Computed values

r²SCAN+rVV10 run on Cs5C8 (R-3m) finished: maximum local moment m_max = 0.09 Bohr magnetons, saturation magnetization = 0.01 T, spin polarization ratio at the Fermi energy (absolute value) = 12 %
DFT (r2SCAN) run on Sr3CuAl5 (P-62m) finished: maximum local moment m_max = 0.08 Bohr magnetons, saturation magnetization = 0.00 T, spin polarization ratio at the Fermi energy (absolute value) = 0.0 %, energy gain of the FM state over the most stable alternative spin configuration = -9 meV per magnetic atom
DFT (r2SCAN) run on ThMoB4 (Cmmm) (remark: the magnetic order is undecided) finished: maximum local moment m_max = 0.21 Bohr magnetons, saturation magnetization = 0.06 T, spin polarization ratio at the Fermi energy (absolute value) = 16 %, energy gain of the FM state over the most stable alternative spin configuration = 0.0 meV per magnetic atom
DFT (r2SCAN) run on Y3MgNi2Ag (Pmmn) (remark: the magnetic order is undecided) finished: maximum local moment m_max = 0.26 Bohr magnetons, saturation magnetization = 0.05 T, spin polarization ratio at the Fermi energy (absolute value) = 8 %, energy gain of the FM state over the most stable alternative spin configuration = 1 meV per magnetic atom
r²SCAN+rVV10 run on YZrSb (I4/mmm) (remark: the magnetic order is undecided) finished: maximum local moment m_max = 0.08 Bohr magnetons, saturation magnetization = 0.05 T, spin polarization ratio at the Fermi energy (absolute value) = 21 %, energy gain of the FM state over the most stable alternative spin configuration = 0.0 meV per magnetic atom
r²SCAN+U run on perovskite CaFeO3 (Pnma) finished: maximum local moment m_max = 3.65 Bohr magnetons, saturation magnetization = 0.87 T, spin polarization ratio at the Fermi energy (absolute value) = 100 %, energy gain of the FM state over the most stable alternative spin configuration = 15 meV per magnetic atom; vs measured: ordered moment 3.5 μB (for Fe, the larger of two Fe moments, in a spiral model, at 15 K, by neutron diffraction, on a powder)
DFT (r2SCAN) run on EuHCl (P4/nmm) finished: maximum local moment m_max = 6.71 Bohr magnetons, saturation magnetization = 1.46 T, energy gain of the FM state over the most stable alternative spin configuration = 2 meV per magnetic atom
r²SCAN+rVV10 run on LaEuAsSe (P4/mmm) (remark: the magnetic order is undecided) finished: maximum local moment m_max = 6.77 Bohr magnetons, saturation magnetization = 0.71 T, spin polarization ratio at the Fermi energy (absolute value) = 80 %, energy gain of the FM state over the most stable alternative spin configuration = 2 meV per magnetic atom
DFT (r2SCAN) run on CeOs4P3 (P4/mmm) (remark: the magnetic order is undecided) finished: maximum local moment m_max = 0.33 Bohr magnetons, saturation magnetization = 0.00 T, spin polarization ratio at the Fermi energy (absolute value) = 0.0 %, energy gain of the FM state over the most stable alternative spin configuration = -1 meV per magnetic atom
DFT (PBE) run on Sc2Sb (P4/nmm) finished: maximum local moment m_max = 0.24 Bohr magnetons, saturation magnetization = 0.05 T, spin polarization ratio at the Fermi energy (absolute value) = 14 %, energy gain of the FM state over the most stable alternative spin configuration = 1 meV per magnetic atom
DFT (r2SCAN) run on CaCu5-type ThNi5 finished: maximum local moment m_max = 0.40 Bohr magnetons, saturation magnetization = 0.19 T, spin polarization ratio at the Fermi energy (absolute value) = 49 %, energy gain of the FM state over the most stable alternative spin configuration = 17 meV per magnetic atom
r²SCAN+rVV10 run on AcS (P-6m2) finished: maximum local moment m_max = 0.19 Bohr magnetons, saturation magnetization = 0.00 T, spin polarization ratio at the Fermi energy (absolute value) = 0.0 %, energy gain of the FM state over the most stable alternative spin configuration = -14 meV per magnetic atom